First-principles data

ordered Na0.5Li0.5TaS2 [P-3m1], (0001) plane strained biaxially by -1% by DFT-HSE06 → calculated smallest direct gap 2.071 eV, energy relative to the unstrained cell 2.538 meV/atom, mean in-plane stress, positive in tension -2.499 GPa
Cu2CdSiSeTe3 [Cm], ε_[100] = -3%, uniaxial by evGW0@r2SCAN → calculated smallest direct gap 0.992 eV
ordered Cs0.5Rb0.5CdP [P4mm], +1.6% biaxial (001) strain at constant perpendicular cell length by DFT-HSE06 → calculated smallest direct gap 1.179 eV, energy relative to the unstrained cell 3.304 meV/atom, mean in-plane stress, positive in tension 1.096 GPa
Mg2SeTe [R3m] by DFT-r2SCAN → calculated smallest direct gap 2.365 eV
ordered ScAl0.5Ga0.5WO6 [P-3] by DD-r2SCANH → calculated smallest direct gap 4.735 eV
NaAg3HfSe4 [P-43m] by GW (G0W0@HSE06) → calculated smallest direct gap 2.926 eV
ordered In0.25Al0.75As0.25Sb0.75 [R3m] by DFT-HSE06 → calculated smallest direct gap 1.351 eV, hole mass (harmonic mean over directions) 0.189 m_e, shear modulus (Hill average) 32.02 GPa, Young's modulus (Hill average) 80.83 GPa, elastic constant C11 104.8 GPa, elastic constant C12 35.07 GPa
In2Al3GaAs4P2 [Cm], at 2 GPa by evGW@r2SCAN → calculated smallest direct gap 1.686 eV
SrTlAlTeSe3 [Aem2] by mTASK → calculated smallest direct gap 0.940 eV
ordered Ga0.75Al0.25P0.25As0.75 [Amm2] by MS-B86bl → calculated smallest direct gap 1.056 eV
Cs2SnHgBr6 [R-3] by DFT-HSE06 → calculated smallest direct gap 1.736 eV, hole mass (harmonic mean over directions) 0.440 m_e
ordered Ge1.5Si1.5C [Pmm2] by DFT-HSE06 → calculated smallest direct gap 0.421 eV
ZnCd2O3 [Cc] by DFT-HSE06 → calculated smallest direct gap 1.256 eV, hole mass (harmonic mean over directions) 0.512 m_e
BeCd3S2Se2 [R3m] by evGW0@r2SCAN → calculated smallest direct gap 2.006 eV
Y2LuAlS6 [R3] by DFT-r2SCAN → calculated smallest direct gap 2.845 eV
alpha-SnSe by mTASK → calculated smallest direct gap 1.800 eV [measured: smallest direct gap 1.05 eV (orthorhombic layered Pmcn, 300 K, polarised white-light reflection/transmission)]
LiScAuAl [F-43m] by DFT (LDA) → calculated smallest direct gap 1.234 eV
ZnAl2Se4 [I-42m] by DFT-HSE06 → calculated smallest direct gap 3.065 eV [measured: ZnAl2Se4 (I-4): band gap 3.5 eV (single crystal, 298 K)]
Cs2SnCl3I [I4mm] by DFT-HSE06 → calculated smallest direct gap 2.139 eV
LiN3 [R-3m] by GW (G0W0@HSE06) → calculated smallest direct gap 7.909 eV
Ga4NP3 [P-4m2] by evGW@r2SCAN → calculated smallest direct gap 1.513 eV
LaCl2I [R-3m] by rVV10 → calculated smallest direct gap 2.212 eV
Sr2SI2 [R-3m] by HSE06+D3 → calculated smallest direct gap 4.472 eV
ordered MoS0.5SeTe0.5 [Pm] by HISS → calculated smallest direct gap 1.857 eV
CdHgZn5Te7 [R3m] by DFT-HSE06 → calculated smallest direct gap 1.306 eV, hole mass (harmonic mean over directions) 0.286 m_e
RbPN2 [Fd-3m] by PBEsol0 → calculated smallest direct gap 5.034 eV
CaCdAsH [P6_3mc] by DFT-HSE06 → calculated smallest direct gap 1.953 eV
Sb2S5 [Fdd2] by GW (G0W0@PBEsol) → calculated smallest direct gap 3.218 eV
In4Ga2P3As3 [P3m1] by r2SCAN50 → calculated smallest direct gap 3.025 eV
MgO by CAM-B3LYP → calculated smallest direct gap 9.975 eV [measured: band gap 7.83 eV]
CsAcF4 [P4/mmm], +2% uniaxial strain along [001] by HSEsol → calculated smallest direct gap 8.113 eV
In5GaAs6 [P3m1] by DFT-HSE06 → calculated smallest direct gap 0.328 eV